Computed values

[DFT (PBEsol)] AlNiRuMn (F-43m), +1.5% uniaxial strain along [001] (remark: without LO-TO splitting): highest Γ-point phonon frequency = 329 cm⁻¹
[DFT (PBEsol)] monoclinic yttria (C2/m), +2.25% uniaxial strain along [100]: softest optical mode frequency at q = 0 (negative if unstable) = 91.45 cm⁻¹
[DFT (r2SCAN)] Ag2Hf (P6/mmm) (remark: without LO-TO splitting): highest Γ-point phonon frequency = 182 cm⁻¹
[DFT (LDA)] Ru2MoW (Pmmm): calculated band gap = 0.00 eV
[DFT (r2SCAN)] Co3PtN (Pm-3m), -1% biaxial strain in the (001) plane: softest optical mode frequency at q = 0 (negative if unstable) = 123.9 cm⁻¹
[r2SCAN+D3(BJ)] chalcopyrite magnesium germanium phosphide, +1.6% uniaxial strain along [001]: volume per atom = 21.8 Å³/atom
[PBEsol+DMFT] AlCr3 (Pm-3n): largest screened d-shell local moment in the paramagnetic phase = 0.186 μ_B, max. d-shell μ_inst = 1.986 μ_B, m*/m_band = 1.283
[DFT (PBEsol)] Ru2V (Immm), on the lattice of VNi2: electronic density of states near the Fermi level (within about 0.2 eV) = 1.094 states/eV per atom, Fermi velocity averaged over the Fermi surface = 4.364 10⁵ m/s
[EAM (force field)] NiPd3Fe2 (C2/m) (remark: without LO-TO splitting): highest Γ-point phonon frequency = 247 cm⁻¹
[HSE06+D3(BJ)] orpiment (arsenic(III) sulfide): calculated Eg^dir = 3.017 eV [observed: As2S3 (phase not stated): smallest direct gap 2.9 eV (single crystal, optical absorption and reflectivity)]
[r2SCAN+SOC] Na2CsSbSe4 (I-42m): hole conductivity effective mass (directional harmonic mean) = 1.683 mₑ
[AM05] W3Nb2Ta (P4/mmm): calculated band gap = 0.00 eV
[DFT (r2SCAN)] Sn3Zn (I4/mmm): free-carrier plasma energy averaged over all directions = 10.21 eV, intraband plasma energy for polarisation parallel to the basal plane = 10.38 eV, ħω_p,c = 9.845 eV, ⟨ρλ⟩ (orientational average) = 6.964 10⁻¹⁶ Ω m², ρ0λ within the basal plane = 6.747 10⁻¹⁶ Ω m², bulk resistivity × MFP, c direction = 7.442 10⁻¹⁶ Ω m²
[DFT (r2SCAN)] Sn4SSe3 (Pmmm), on the lattice of Pb4SSe3: average nearest-neighbor distance = 3.043 Å, mean bond length between the Sn site and its 6 nearest neighbours = 3.065 Å
[r2SCAN+SOC] Pt2MgSi2 (C2/m): volume per atom = 16.4 Å³/atom
[DFT (r2SCAN)] ilmenite-type LiNbO3 (R-3) (remark: without LO-TO splitting): highest Γ-point phonon frequency = 790 cm⁻¹ [observed: highest zone-centre phonon 738 cm⁻¹ (powder, Raman scattering)]